crystal & space group & system & theory & remark & result & experiment \\
\hline
ordered AgTe$_{0.25}$S$_{1.75}$ & R3 & - & r²SCAN, from the optical spectrum & - & intraband plasma frequency 4.04 eV & - \\
CsHBr$_4$ & C2/m & - & r2SCAN & - & density ρ 3.76 g/cm3; energy above the lowest-energy combination of other phases 11 meV atom⁻¹; cohesive energy per atom 2.21 eV/atom & - \\
Ti6PtTe & Pm-3 & - & PBEsol with the coupling to phonons & - & electronic specific heat coefficient γ 16.19 mJ/(mol K²) & - \\
Tl3(HSeO3)(SeO4)·2H2O & P1 & - & r²SCAN+rVV10 & - & density ρ 5.61 g/cm3; energy above the lowest-energy combination of other phases 26 meV atom⁻¹; cohesive energy per atom 3.57 eV/atom & - \\
TlI3 & C2/m & gap: HSE06, wavelength: 589, thickness: 500 & r²SCAN+rVV10 with independent particles and HSE06's gap & - & ion-clamped dielectric constant within the independent-particle approximation (IPA) 9.88 & - \\
SnPdSc & P-62c & - & r2SCAN & - & calculated band gap E$_g$ 0.00 eV & - \\
NbOBr2 & C2 & - & r²SCAN+rVV10 & - & m$_h$* along the heaviest direction 31.763 m0; energy separation between the highest and second-highest valence bands at the VBM k-point 1.51 eV; mean in-plane effective mass of electrons m$_e$* 0.69 m0 & - \\
cesium hexafluorobismuthate (CsBiF$_6$) & R-3 & - & r2SCAN & - & volume per atom 18.8 Å³ per atom & volume = 18.78 Å³/atom (diffraction) \\
K2MgCdP2 & Ibam & - & r²SCAN+rVV10 with independent particles and r²SCAN+rVV10's gap, where absorption reaches 1 per μm & by direct transitions alone, 0.14 eV above the indirect gap & E(α = 1 μm⁻¹) 1.76 eV & - \\
SnZrS$_4$ & P-3m1 & gap: HSE06, wavelength: 589, thickness: 500 & r²SCAN+rVV10 with independent particles and HSE06's gap, where absorption reaches 1 per μm & by direct transitions alone, 0.74 eV above the indirect gap & E(α = 1 μm⁻¹) 2.50 eV & - \\
Al$_4$Pd$_2$Li & R-3m & - & r2SCAN & - & net magnetization 0.00 μB/atom & - \\
ZnYSi & P-6m2 & - & r2SCAN & - & net magnetization 0.00 μB/atom & - \\